Calculated properties

Ti5Se [C2/m, #12] by DFT-r2SCAN => largest atom-resolved magnetic moment 0.87 Bohr magnetons, magnetic polarization J 0.00 T, Fermi-level spin polarization magnitude 0.00 %, ferromagnetic stabilization energy relative to the lowest competing magnetic order -7 meV per magnetic atom
Y3ReC3 [Cmcm] by r²SCAN+rVV10 (remark: the magnetic order is undecided) => largest atom-resolved magnetic moment 0.04 Bohr magnetons, magnetic polarization J 0.05 T, Fermi-level spin polarization magnitude 2 %
GdO(NO2) [Cmme, #67] by r²SCAN+rVV10 => largest atom-resolved magnetic moment 6.85 Bohr magnetons, magnetic polarization J 0.00 T, ferromagnetic stabilization energy relative to the lowest competing magnetic order -5 meV per magnetic atom
MnV2O4 [I41/amd] by DFT-r2SCAN => largest atom-resolved magnetic moment 3.90 Bohr magnetons, magnetic polarization J 0.15 T [experiment: MnV2O4 (Fd-3m): ordered moment = 4.2 μB (for Mn, roughly, at 5 K, by neutron diffraction, on a powder); MnV2O4 (spinel, Fd-3m): saturation moment per atom = 0.293 μB (4 K)]
La4Mg [I4/mmm, #139] by r²SCAN+rVV10 => largest atom-resolved magnetic moment 0.24 Bohr magnetons, magnetic polarization J 0.04 T, Fermi-level spin polarization magnitude 9 %, ferromagnetic stabilization energy relative to the lowest competing magnetic order 27 meV per magnetic atom
V6CoPd [P4/mmm, #123] by DFT-r2SCAN => largest atom-resolved magnetic moment 1.28 Bohr magnetons, magnetic polarization J 0.12 T, Fermi-level spin polarization magnitude 74 %, ferromagnetic stabilization energy relative to the lowest competing magnetic order -13 meV per magnetic atom
Sc2Mg3Tl3 [P4/mmm, #123] by DFT-r2SCAN (remark: the magnetic order is undecided) => largest atom-resolved magnetic moment 0.36 Bohr magnetons, magnetic polarization J 0.07 T, Fermi-level spin polarization magnitude 28 %, ferromagnetic stabilization energy relative to the lowest competing magnetic order 3 meV per magnetic atom
In36TcTe18Se17 [P3m1, #156] by r²SCAN+rVV10 (remark: the magnetic order is undecided) => largest atom-resolved magnetic moment 2.66 Bohr magnetons, magnetic polarization J 0.02 T, ferromagnetic stabilization energy relative to the lowest competing magnetic order 0.0 meV per magnetic atom
CaTiMo(AsO4)3 [R3c, #161] by r²SCAN+U => largest atom-resolved magnetic moment 1.66 Bohr magnetons, magnetic polarization J 0.00 T, ferromagnetic stabilization energy relative to the lowest competing magnetic order -5 meV per magnetic atom
Dy2FeN3 [Immm, #71] by DFT-PBEsol (remark: 4f moments left out) => largest atom-resolved magnetic moment 1.79 Bohr magnetons, magnetic polarization J 0.00 T, ferromagnetic stabilization energy relative to the lowest competing magnetic order -180 meV per magnetic atom
orthorhombic CaVO3 [Pnma, #62] by DFT-r2SCAN (remark: the magnetic order is undecided) => largest atom-resolved magnetic moment 0.81 Bohr magnetons, magnetic polarization J 0.22 T, Fermi-level spin polarization magnitude 100 %, ferromagnetic stabilization energy relative to the lowest competing magnetic order 4 meV per magnetic atom
Ti15WO32 [P-4m2, #115] by r²SCANh (remark: the magnetic order is undecided) => largest atom-resolved magnetic moment 0.30 Bohr magnetons, magnetic polarization J 0.03 T
Mg2GaCr3S8 [R-3m] by r²SCAN+rVV10 => largest atom-resolved magnetic moment 2.77 Bohr magnetons, magnetic polarization J 0.00 T, ferromagnetic stabilization energy relative to the lowest competing magnetic order -10 meV per magnetic atom
TiV2O6 [Cm] by r²SCAN+U => largest atom-resolved magnetic moment 0.78 Bohr magnetons, magnetic polarization J 0.00 T, ferromagnetic stabilization energy relative to the lowest competing magnetic order -1 meV per magnetic atom
Sm2MnTiO6 [P2_1/c, #14] by r²SCAN+U (remark: 4f moments left out) => largest atom-resolved magnetic moment 4.17 Bohr magnetons, magnetic polarization J 0.00 T, ferromagnetic stabilization energy relative to the lowest competing magnetic order -3 meV per magnetic atom
In15WSe16S8 [Cm] by r²SCAN+rVV10 => largest atom-resolved magnetic moment 0.45 Bohr magnetons, magnetic polarization J 0.01 T
KMn5(SeO3)6 [C2/c, #15] by r²SCAN+U => largest atom-resolved magnetic moment 4.23 Bohr magnetons, magnetic polarization J 0.00 T, ferromagnetic stabilization energy relative to the lowest competing magnetic order -5 meV per magnetic atom
LiGdP4O12 [C2/c, #15] by DFT-r2SCAN (remark: the magnetic order is undecided) => largest atom-resolved magnetic moment 6.88 Bohr magnetons, magnetic polarization J 0.36 T, ferromagnetic stabilization energy relative to the lowest competing magnetic order 0.0 meV per magnetic atom
Sc2NH [P3m1, #156] by DFT-r2SCAN (remark: the magnetic order is undecided) => largest atom-resolved magnetic moment 0.13 Bohr magnetons, magnetic polarization J 0.16 T, Fermi-level spin polarization magnitude 12 %
Pd3Cu [R-3m, #166] by DFT-r2SCAN (remark: the magnetic order is undecided) => largest atom-resolved magnetic moment 0.36 Bohr magnetons, magnetic polarization J 0.15 T, Fermi-level spin polarization magnitude 48 %, ferromagnetic stabilization energy relative to the lowest competing magnetic order 0.2 meV per magnetic atom
UIr2Ge2 [P4/nmm] by DFT-r2SCAN => largest atom-resolved magnetic moment 2.34 Bohr magnetons, magnetic polarization J 0.00 T, Fermi-level spin polarization magnitude 0.00 %, ferromagnetic stabilization energy relative to the lowest competing magnetic order -125 meV per magnetic atom
La2MoO5 [P4/m, #83] by r²SCAN+U => largest atom-resolved magnetic moment 0.83 Bohr magnetons, magnetic polarization J 0.00 T, ferromagnetic stabilization energy relative to the lowest competing magnetic order -30 meV per magnetic atom
DyFeCo3Ga [P2/m, #10] by DFT-r2SCAN (remark: 4f moments left out) => largest atom-resolved magnetic moment 2.81 Bohr magnetons, magnetic polarization J 0.00 T, Fermi-level spin polarization magnitude 0.00 %, ferromagnetic stabilization energy relative to the lowest competing magnetic order -14 meV per magnetic atom
Mn2FeWO6 [P1, #1] by r²SCAN+U => largest atom-resolved magnetic moment 4.17 Bohr magnetons, magnetic polarization J 0.00 T, ferromagnetic stabilization energy relative to the lowest competing magnetic order -27 meV per magnetic atom